Task: estimate the DFT-HSE06 result for BiFe2AlO6 (space group R3) (-4.5% biaxial strain in the (0001) plane).
Answer: calculated lowest direct band-gap energy E_dir 2.435 eV and largest local spin magnetic moment μ_spin 4.113 Bohr magnetons

Task: estimate the HSE06@PBE result for β-GaS (space group P63/mmc).
Answer: calculated lowest direct band-gap energy E_dir 2.691 eV
Experimentally, GaS (P63/mmc) has a smallest direct gap of 3.1 eV (hexagonal layered).

Q: What does HSE06@PBE give for InGaAl2N4 (space group P-42m) (-0.8% uniaxial strain along [001])?
A: The calculated lowest direct band-gap energy E_dir is 3.145 eV.

Task: estimate the PBE+D3(BJ) result for rhombohedral ScBiSe2Te (space group R3m).
Answer: calculated lowest direct band-gap energy E_dir 1.496 eV

Task: estimate the DFT-PBEsol result for monoclinic HfGeSi2O8 (space group Pm) ((010) plane strained biaxially by +3%).
Answer: calculated lowest direct band-gap energy E_dir 1.811 eV

Task: estimate the PBE0@PBE result for trigonal Al4Ga4P7As (space group P3m1) (+1% uniaxial deformation along [0001]).
Answer: calculated lowest direct band-gap energy E_dir 2.792 eV

Q: What does DFT-PBE give for trigonal Ga3P2As (space group P3m1)?
A: The calculated lowest direct band-gap energy E_dir is 0.946 eV.

Task: estimate the HSE06@PBE result for CdAl2Se2Te2 (space group C2).
Answer: calculated lowest direct band-gap energy E_dir 2.329 eV

Q: What does optB86b-vdW give for rhombohedral AlInO3 (space group R32)?
A: The calculated lowest direct band-gap energy E_dir is 2.627 eV.

Q: What does PBE0@PBE give for trigonal Zn2MgO3 (space group P3m1) (P3m1 chemical order, 33% hetero-pairs)?
A: The calculated lowest direct band-gap energy E_dir is 3.845 eV.
As measured, Zn2MgO3 (alloy, P63mc) has a band gap of 3.99 eV (film, optical transmission).

Task: estimate the DFT-HSE06 result for monoclinic Al2In4As5Sb (space group Cm) ((100) plane strained biaxially by -2%).
Answer: calculated lowest direct band-gap energy E_dir 0.979 eV

Task: estimate the GW (G0W0@PBE) result for trigonal GaIn2P3 (space group P3m1).
Answer: calculated lowest direct band-gap energy E_dir 1.226 eV

Task: estimate the GLLB-SC result for orthorhombic MoW3Te8 (space group Pmm2).
Answer: calculated lowest direct band-gap energy E_dir 1.191 eV

Task: estimate the DFT-PBE result for trigonal AlBP2 (space group P3m1) ((0001) plane strained biaxially by +2%).
Answer: calculated lowest direct band-gap energy E_dir 0.781 eV

Q: What does DFT-PBEsol give for hexagonal MgAgBO3 (space group P63/mmc)?
A: The calculated lowest direct band-gap energy E_dir is 1.357 eV.

Task: estimate the DFT-PBEsol result for KLiTe (space group P4/nmm) (+3% biaxial strain in the (001) plane, other dimensions held).
Answer: calculated lowest direct band-gap energy E_dir 2.305 eV